Calculated properties

1. intermetallic YAgSn (space group P6_3mc, No. 186): r²SCAN unit-cell parameter a 4.706 Å, c-axis length 7.446 Å, ρ_calc 7.337 g/cm3, mean nearest-neighbour (NN) spacing 2.888 Å, average distance from Sn to its 10 nearest neighbors 3.123 Å [expt.: a = 4.683, c = 7.372 Å (polycrystal, X-ray diffraction)]